* ordered Ga1.5Al0.5O3 [R3, rhombohedral]: AM05 theoretical band gap 3.10 eV; vs experiment: Ga1.5Al0.5O3 (alloy, monoclinic beta, C2/m): band gap 5.15 eV (film, XPS energy loss onset)
* SnGeSb2Te5 [Cm, monoclinic], (010) surface, film 6.1 angstroms in thickness: r²SCAN+rVV10 theoretical band gap 0.73 eV